monoclinic NbO(AsO4) (space group #9) by r2SCAN -> computed E_g (direct) 3.88 eV
monoclinic monocalcium aluminate (CaAl2O4) (space group #4) by HSEsol -> computed E_g (direct) 6.09 eV, crystal density 2.99 g/cm^3, formation energy ΔE_cp relative to the most competing phases 45 meV atom⁻¹ [experimental value: CaAl2O4 (monoclinic, P21/c): density 2.98 g/cm³ (298 K)]
orthorhombic MgSn2O5 (space group #63) by r2SCAN -> computed E_g (direct) 2.77 eV
BaAl12O19 (space group P63mc) by HSE06 -> computed E_g (direct) 6.72 eV, computed band gap with SOC 6.72 eV
cubic BaSrZrSnO6 (space group #216) by HSE06 -> computed E_g (direct) 6.02 eV
monoclinic MgInF5 (space group #15) by HSE06 -> computed E_g (direct) 7.08 eV
rutile iron(II) fluoride (space group #136) by HSE06 -> computed E_g (direct) 3.86 eV
trigonal PbMn2O6 (space group #162) by HSE06 -> computed E_g (direct) 2.23 eV
orthorhombic LaGaO3 (space group Pnma) by HSE06 -> computed E_g (direct) 5.59 eV [experimental value: band gap 4.4 eV (orthorhombic perovskite)]
tetragonal Cd2ZrO4 (space group #95) by HSE06 -> computed E_g (direct) 3.38 eV, computed band gap with SOC 3.37 eV, crystal density 6.34 g/cm^3, formation energy ΔE_cp relative to the most competing phases 10 meV atom⁻¹
orthorhombic Rb2Te3 (space group #62) by HSE06 -> computed E_g (direct) 1.50 eV, crystal density 4.34 g/cm^3, formation energy ΔE_cp relative to the most competing phases -21 meV atom⁻¹
trigonal Pb3SnO8 (space group #154) by HSE06 -> computed E_g (direct) 1.77 eV
Sc6WO12 (space group R-3) by HSE06 -> computed E_g (direct) 4.93 eV, computed band gap with SOC 4.72 eV, crystal density 5.00 g/cm^3, formation energy ΔE_cp relative to the most competing phases 5 meV atom⁻¹
Ra2BaO3 (space group P-3m1) by HSE06 -> computed E_g (direct) 3.18 eV
Th3P4-type hafnium(IV) nitride by HSE06 -> computed E_g (direct) 1.95 eV [experimental value: band gap 1.8 eV (at an unstated temperature, by x-ray absorption and emission)]
monoclinic lanthanum disilicate (La2Si2O7) (space group #12) by HSE06 -> computed E_g (direct) 6.30 eV
perovskite potassium vanadium trifluoride by HSE06 -> computed E_g (direct) 3.88 eV
orthorhombic Na2SnS2 (space group #62) by HSE06 -> computed E_g (direct) 0.99 eV, computed band gap with SOC 0.95 eV
tetragonal AgMg2GaS4 (space group #121) by HSE06 -> computed E_g (direct) 3.33 eV
monoclinic Ba2NdAlO5 (space group #4) by r2SCAN+rVV10 (remark: 4f levels left out) -> computed E_g (direct) 4.46 eV
trigonal GaSiO3 (space group #162) by HSE06 -> computed E_g (direct) 5.44 eV, computed band gap with SOC 5.44 eV
hexagonal CsErO2 (space group #194) by HSE06 (remark: 4f levels left out) -> computed E_g (direct) 4.47 eV, computed band gap with SOC 4.15 eV
zircon-type scandium arsenate (space group #141) by r2SCAN0 -> computed E_g (direct) 7.49 eV, computed band gap with SOC 7.49 eV, crystal density 4.49 g/cm^3, formation energy ΔE_cp relative to the most competing phases -126 meV atom⁻¹
ZnBeSe2 (space group I-42d) by HSE06 -> computed E_g (direct) 3.58 eV, computed band gap with SOC 3.44 eV